DFT results

Task: estimate the HSE06 result for B₄C₄LiNa₃ in P6̄m2.
Answer: formation energy -0.12 eV per atom

Task: estimate the HSE06+D3 result for CIN in P4/nmm.
Answer: volume per atom 29.8 Å3/atom

Task: estimate the PBEsol result for InGa2Al3As6 in R3.
Answer: volume per atom 23.6 Å3/atom

Task: estimate the HSE06 result for BaCu₂S₄ in I4₁/a (remark: doubtful: it includes the strain energy of another functional's geometry).
Answer: formation energy -0.60 eV per atom

Task: estimate the r2SCAN result for chalcopyrite AgInSe2 in I-42d (+0.5% biaxial strain in the (110) plane).
Answer: volume per atom 28.2 Å3/atom
Experimentally, unstrained AgInSe2 (I-42d) has a volume of 27.27 Å³/atom (diffraction).

Q: What does PBEsol give for F₆GeLiRb in P312?
A: The elastic stiffness c33 is 47.60 GPa, the elastic stiffness c44 is 15.24 GPa, the Poisson's ratio (Voigt–Reuss–Hill average) is 0.295, the polycrystalline P-wave velocity is 3.817 km s⁻¹, the S-wave velocity of the polycrystalline material is 2.056 km s⁻¹ and the elastic Debye temperature θD is 274.4 K.

Task: estimate the PBEsol result for Bi₅InTa₃ in P6/mmm.
Answer: volume per atom 27.9 Å3/atom

Task: estimate the PBEsol result for FeMnNi₅Pt in Amm2 (uniaxial strain ∥ [100]: +1%).
Answer: near-Fermi-level density of states (DOS, window half-width ≈ 0.2 eV) 0.748 states/eV per atom, spin polarization near EF -29.26 %, largest atomic spin magnetic moment 3.281 Bohr magnetons, strain energy per atom 0.611 meV per atom and longitudinal stress in uniaxial tension (+) or compression (−) 1.772 GPa

Q: What does r2SCAN give for Br₂IRb in R3̄m?
A: The volume per atom is 54.7 Å3/atom.

Task: estimate the PBEsol result for HfAu4 in I4/mmm.
Answer: volume per atom 17.6 Å3/atom

Task: estimate the PBEsol result for Ag₂AuF₆Ga in C2/m.
Answer: B0 56 GPa

Task: estimate the PBEsol result for GeN₈PbSi₄ in I4̄ (+4.5% shear deformation between [100] and [001]).
Answer: electron band mass 0.39 m_0